Simulation summary

Calculations on Ta₂WTi [No. 12] (ordering with C2/m symmetry, 67% of pairs unlike) with PET-OMAD-S (machine-learned potential) yield a formation energy of 0.01 eV per atom.
Calculations on V₂Ti [No. 227] with DFT-r2SCAN yield a density of 5.574 g/cm³, a mean distance to the nearest neighbour of 2.652 Å, a lattice constant a of 7.093 Å and a mean distance from the Ti site to its 16 nearest neighbours of 2.973 Å.
With DFT-PBEsol, we obtain for ScGe₂SbTe₅ [No. 156] (remark: doubtful: it includes the strain energy of another functional's geometry) a formation energy of -0.40 eV per atom.
With PBE0@PBE, we obtain for SiCO4 [C2221] (at 10 GPa) a calculated band gap of 9.60 eV.
Calculations on Pb2SeTe [P4/mmm] with DFT-PBE (remark: doubtful: the gap is so narrow that the bands may be inverted) yield a hole mass (harmonic mean over directions) of 0.114 m_e.
Calculations on LiVOF2 [C2/c] with PBE+U yield a net magnetic moment of 0.00 μB per atom.
Calculations on ZnNi₂Zr₃ [No. 227] with DFT-PBE yield a volume of 17.0 Å³ per atom.
Calculations on Pt2Ir2GeSi3 [Pm] with MACE-MPA-0 (machine-learned potential) yield a shear modulus (Hill average) of 79.65 GPa and a Young's modulus (Hill average) of 209.9 GPa.
Calculations on Mo (at a pressure of 2 GPa) with DFT-PBEsol yield a lattice constant a of 3.123 Å, a density of 10.46 g/cm³, a mean distance to the nearest neighbour of 2.705 Å, a shortest distance from Mo to its first shell of neighbours of 2.705 Å, a longest distance from Mo to its first shell of neighbours of 2.705 Å and a change in volume of -0.703 %. Measurements on Mo (Im-3m) at ambient pressure find a = 3.15 Å. Measurements on Mo (bcc, Im-3m) at ambient pressure find a density of 10.2 g/cm³ (298 K).
With HSE06@PBE, we obtain for GeSi2N4 [P21/m] a calculated band gap of 5.22 eV.
Calculations on BAl₂N₃ [No. 156] with DFT-PBE (remark: without LO-TO splitting) yield a highest zone-center phonon frequency of 1065 cm⁻¹.
Calculations on SnSi3Ge4 [I-42m] with GFN1-xTB (tight binding) yield a volume of 24.0 Å³ per atom.
Calculations on Ru₃GdSi₂ [No. 191] with DFT-PBEsol yield a net magnetic moment of 1.10 μB per atom.
With DFT-PBEsol, we obtain for InGa5As6 [P3m1] (-3% uniaxial strain along [0001], other dimensions held) an energy relative to the unstrained cell of 9.401 meV/atom and a uniaxial stress, positive in tension of -4.521 GPa.
Calculations on SnSiS₂Se₂ [No. 10] (at the lattice parameters of SnGeS₂Se₂) with rev-vdW-DF2 (remark: without LO-TO splitting) yield a highest zone-center phonon frequency of 397 cm⁻¹.
With DFT-PBE, we obtain for matlockite (PbFCl) [P4/nmm] (-1.5% uniaxial strain along [001]) a volume of 21.1 Å³ per atom. In experiments on unstrained PbFCl (P4/nmm), the volume is 20.31 Å³/atom (diffraction).
Calculations on LiYTe2 [R3m] with PET-OMat-S (machine-learned potential) yield a shear modulus (Hill average) of 4.15 GPa, a Young's modulus (Hill average) of 11.59 GPa, an elastic constant C11 of 32.39 GPa, an elastic constant C12 of 19.97 GPa, an elastic constant C13 of 13.17 GPa and an elastic constant C33 of 21.13 GPa.
With MACE-MPA-0 (machine-learned potential), we obtain for Ag₂GeO₃ [No. 36] a shear modulus (Hill average) of 19.81 GPa, a Young's modulus (Hill average) of 53.53 GPa, a Poisson's ratio (Hill average) of 0.351, a longitudinal speed of sound in a polycrystal of 3.734 km/s, a transverse speed of sound in a polycrystal of 1.789 km/s and an elastic Debye temperature of 242.7 K.
With rigid-ion Morse (force field), we obtain for SnSrO₃ [No. 74] (at a pressure of 7.5 GPa) a volume of 12.8 Å³ per atom. When SnSrO3 (Pnma) at ambient pressure is measured, the volume is 13.13 Å³/atom (diffraction).
Calculations on FeCoGeSi [P21] with PET-OMat-S (machine-learned potential) yield a bulk modulus of 176 GPa.
With DFT (LDA), we obtain for a sheet of Sn₂TiS₆ (-1.5% equibiaxial in-plane strain) an ionization potential of 6.35 eV.
Calculations on BiF₃ [No. 62] (+1% (001) biaxial strain) with DFT-PBEsol yield a calculated smallest direct gap of 5.191 eV.
With DFT (LDA), we obtain for Al₄CoPt [No. 123] a volume of 15.6 Å³ per atom.
With rVV10, we obtain for CrBr₂ [No. 12] (at a pressure of 3 GPa) (remark: not the ground state; without LO-TO splitting) a highest zone-center phonon frequency of 262 cm⁻¹.
With DFT-PBEsol, we obtain for Mn₂Sr₂O₅ [No. 55] (remark: not the ground state) a formation energy of -2.35 eV per atom.
With MACE-MPA-0 (machine-learned potential), we obtain for ordered Sn₀.₂₅Si₀.₇₅O₂ [No. 12] a volume of 9.1 Å³ per atom.
Calculations on ordered Ta₅Ge₁.₅Si₁.₅ [No. 42] (+2% uniaxial deformation along [100], cell otherwise fixed) with WC yield a calculated band gap of 0.00 eV.
Calculations on BaB₂S₄ [No. 9] with DFT-PBEsol (remark: doubtful) yield a hole mass (harmonic mean over directions) of 1.416 m_e.
Calculations on PtP₂ [No. 15] with SevenNet-l3i5 (machine-learned potential) yield a shear modulus (Hill average) of 38.14 GPa, a Young's modulus (Hill average) of 100.9 GPa, a Poisson's ratio (Hill average) of 0.323, a longitudinal speed of sound in a polycrystal of 4.235 km/s, a transverse speed of sound in a polycrystal of 2.165 km/s and an elastic Debye temperature of 278.2 K.
Calculations on Cd₄PTe₂Br [No. 25] with PET-OMat-S+D3(BJ) (machine-learned potential) (remark: without LO-TO splitting) yield a highest zone-center phonon frequency of 328 cm⁻¹.
With DFT-r2SCAN, we obtain for Al₈ZrBa [No. 12] (uniaxial [010] strain of +2.4%) a lattice constant a of 11.77 Å, a lattice constant b of 4.692 Å, a lattice constant c of 8.080 Å, a density of 3.530 g/cm³, a mean distance to the nearest neighbour of 2.706 Å and a shortest distance from Al to its first shell of neighbours of 2.580 Å.
Calculations on B₂NP [No. 187] with PBE+D3(BJ) yield an elastic constant C13 of 0.92 GPa, an elastic constant C33 of 32.60 GPa and an elastic constant C44 of 10.81 GPa.